DFT results

We ran LDA on the neutral point defect Ru_Mo in Al₃Ru₄Mo (I4/mmm, #139) (pure-element reservoirs, 32-atom supercell) (remark: doubtful: it includes the strain energy of another functional's geometry) and found that its defect formation energy is 1.53 eV. Experiment gives GeSe (Pnma) a volume of 22.57 Å³/atom (diffraction). When GeSe (P3m1, #156) is calculated with rev-vdW-DF2, the volume is 26.0 Å³ per atom. We ran HSE06 on a (0001)-oriented Sn₄Ni₂Pt surface (R-3m, #166) (8.9 Å slab) and found that its work function is 3.81 eV. When Na substituting for Zr (site 1 of 2) in Hf2Zr2NbN5 (C2) (1 in 6) is calculated with r2SCAN+SOC (remark: doubtful: it includes the strain energy of another functional's geometry), the substitution energy is 1.37 eV. When Zn₂C₂P₃N (Cc, #9) is calculated with PBEsol, the volume is 19.9 Å³ per atom. We ran r2SCAN on a thin (010)-oriented layer of TiScGe₄ (thickness: approx. 9 Å, indexing: ordered cell, substitution: La for outermost Sc) and found that its density of states within about 0.2 eV of the Fermi level is 0.501 states/eV per atom, its spin polarisation near the Fermi level is -7.81 % and its largest spin moment on one atom is 0.533 μB. When Zn₄Au₅Ge (P4/mmm, #123) is calculated with HISS, the theoretical band gap is 0.00 eV. When the (100) surface of Pd7CuP2 (I4/mmm) (5.8 Å film) is calculated with BEEF-vdW, the theoretical band gap is 0.00 eV. We ran r2SCAN on a (110)-oriented TaTlRa₂O₆ surface (Fm-3m, #225) (12.0 Å slab) (remark: doubtful: the cell isn't fully relaxed) and found that its electron affinity is 4.91 eV. When the neutral point defect V_La (10-fold site) in Pt₂La₃ (R-3, #148) (30 atoms/cell) is calculated with r2SCAN+SOC (remark: doubtful: a label or description may not fit the structure that was computed), the density of states within about 0.4 eV of the Fermi level is 0.847 states/eV per atom. We ran PET-OMat-S+D3(BJ) (machine-learned potential) on ordered In₀.₄Al₀.₄Ga₀.₂As₀.₈Sb₀.₂ (Imm2, #44) and found that its bulk modulus is 60 GPa. We ran HISS on a 2D sheet of ZnSnS₂ (P6₃mc, #186) (1L) and found that its theoretical smallest direct gap is 2.176 eV.